Simulation summary

vdW-DF-cx run on In₄SSe (space group C2/m, #12) finished: average volume per atom = 27 Å^3/atom
GGA-PBEsol run on VAu₂ (space group I4/mmm, #139) (remark: not the ground state) finished: average volume per atom = 16 Å^3/atom; vs measured: VAu2 (Cmcm): volume = 15.93 Å³/atom (diffraction)